First-principles data

delta-niobium nitride by DFT-PBE -> Poisson's ratio νH in the Hill approximation 0.314, vL (polycrystal) 7.677 km s⁻¹, polycrystalline transverse sound velocity 3.998 km s⁻¹, Debye temperature from elastic constants 600.4 K [lab value: Poisson's ratio 0.26 (sound velocity), Debye temperature 363 K (calorimetric, heat capacity); NbN (hexagonal epsilon-NbN, P63/mmc): longitudinal speed of sound 8.77 km/s (ceramic, 300 K, ultrasonic interferometry), transverse speed of sound 4.91 km/s (ceramic, 300 K, ultrasonic interferometry)]